Calculated properties

We ran DFT (PBEsol) on the (11-20) surface plane of rhombohedral potassium hexafluorophosphate (space group R-3) (slab thickness = 11.0 Å) and found that its calculated Eg is 7.26 eV.
When Be substituting for Cr in AlB2-type CrB2 (space group P6/mmm) (1 in 8) is calculated with HISS, the average DOS within approximately ±0.4 eV of the Fermi level is 0.130 states/eV per atom, the spin polarization near EF is 15.63 %, the M_tot per cell is 16.61 Bohr magnetons and the largest atomic spin magnetic moment is 2.636 Bohr magnetons.
When the (110) surface plane of tetragonal intermetallic Zr2MoCu (space group P4/mmm) (slab thickness = 7.1 Å) is calculated with MGGAC, the average DOS within approximately ±0.2 eV of the Fermi level is 0.978 states/eV per atom.
When Te substituting for Se (site 3 of 3) in Sb4Se3 (space group R-3m) (16.7% Te) is calculated with rev-vdW-DF2, the average DOS within approximately ±0.4 eV of the Fermi level is 0.134 states/eV per atom.
When the (11-20) surface plane of hexagonal zirconium ruthenium aluminum carbide (Zr4RuAlC2) (space group P-6m2) (slab thickness = 4.9 Å) is calculated with r2SCAN+SOC, the vacuum work function is 3.38 eV.
When the (10-11) surface plane of rhombohedral intermetallic Ag7In6 (space group R-3m) (slab thickness = 14.4 Å) is calculated with r2SCAN meta-GGA, the average DOS within approximately ±0.2 eV of the Fermi level is 0.266 states/eV per atom.
We ran r2SCAN meta-GGA on pyrite lithium superoxide and found that its enthalpy of formation is -0.84 eV per atom.
When a neutral Te monovacancy (next to 2 Cd and 2 Zn) in triclinic ZnCd3S3Te (space group P1) (32-atom simulation cell, with respect to the elemental phases) is calculated with r2SCAN meta-GGA, the energy of formation is 2.67 eV.
When orthorhombic Pb2Co3Ir3Mn3Si (space group Imm2) is calculated with HSE12s, the volume is 15.3 Å³ per atom.
Measurements on AgAlTe2 (I-42d) find a band gap of 2.35 eV. We ran r2SCAN0 on tetragonal silver aluminum telluride (space group I-42d) and found that its calculated widest band gap in the vicinity of the Fermi level is 3.032 eV and its calculated HOMO-LUMO gap is 3.032 eV.
When the (100) surface plane of monoclinic manganese gold oxide (MnAuO3) (space group P21/m) (slab thickness = 4.4 Å) is calculated with LDA+U (remark: not the ground state), the largest atomic spin magnetic moment is 3.769 Bohr magnetons.
We ran r2SCAN meta-GGA on the (110) surface plane of tetragonal intermetallic Ir5Pt (space group P4/mmm) (slab thickness = 3.8 Å) and found that its mean NN distance is 2.585 Å, its z_max − z_min of the slab's atomic positions is 1.924 Å and its shortest nearest-neighbor distance is 2.562 Å.